Simulation summary

DFT (r2SCAN) run on rock-salt PbTe (space group Fm-3m, cubic) finished: lattice constant a = 6.536 Å [experiment: a = 6.454 Å (300 K)]
HSE06+D3 run on hexagonal Yb2Ni12P7 (space group P-6, hexagonal) finished: lattice constant a = 8.865 Å, unit-cell edge length c = 3.553 Å [experiment: a = 9.051, c = 3.658 Å (diffraction)]
MS2 run on monoclinic Na7Co2O6 (space group C2/c, monoclinic) finished: heat of formation = -1.28 eV/atom
rVV10 run on C15 Laves phase CeIr2 finished: heat of formation = -0.78 eV/atom
PBE+D3 run on chalcopyrite AgGaSe2 (space group I-42d, tetragonal) finished: orientation-averaged shear modulus G = 14.5 GPa, effective isotropic Young modulus Y = 40.1 GPa, Poisson coefficient ν in the isotropic approximation = 0.380, c11 = 73.2 GPa, c12 = 48.3 GPa, c13 = 49.0 GPa [experiment: C11 = 80.1 GPa (inelastic neutron scattering), C12 = 51.6 GPa (inelastic neutron scattering), C13 = 52.6 GPa (inelastic neutron scattering)]
vdW-DF2, under hydrostatic pressure run on orthorhombic GdFeO3 finished: bulk modulus K = 105 GPa [experiment: bulk modulus = 182 GPa (GdFeO3-type perovskite, isothermal, from high-pressure compression)]
RPBE run on hexagonal Ce3Al finished: magnetization M = 0.56 μB/atom
MS2 run on rock-salt CaSe finished: bulk modulus K = 52 GPa [experiment: bulk modulus = 49 GPa (NaCl type, mean cation polyhedral modulus, equals crystal's by symmetry)]
SCAN run on NbI5 (space group P-1) finished: heat of formation = -0.48 eV/atom [experiment: NbI5 (phase not stated): formation enthalpy = -64.7 kcal/mol (298 K)]
r2SCAN+D4 run on B2 CuZn finished: lattice constant a = 2.906 Å [experiment: a = 2.95 Å (β' (β-brass), CsCl type, 298 K)]
HSE06+D3 run on AgNbO3 (space group Pbcm) finished: average volume per atom = 11.9 Å3/atom [experiment: volume = 12.15 Å³/atom (292 K, diffraction)]
PBE+D3 run on hcp Tb (space group P6_3/mmc, hexagonal) finished: bulk modulus K = 41 GPa [experiment: bulk modulus = 39.9 GPa]
PBE+D3 run on orthorhombic EuCdGeS4 (space group Ama2, orthorhombic) finished: local spin moment on Eu = 6.75 μB
AM05 run on orthorhombic LiEuPSe4 (space group Ama2, orthorhombic) finished: average volume per atom = 24.8 Å3/atom
hybrid DFT (HSE06) run on Li3N (space group P6/mmm) finished: heat of formation = -0.38 eV/atom [experiment: formation enthalpy = -164.6 kJ/mol (298 K)]
HSEsol run on Nb4AlC3 (space group P63/mmc) finished: lattice constant a = 3.111 Å, unit-cell edge length c = 24.005 Å [experiment: a = 3.123, c = 24.109 Å (413 MAX phase)]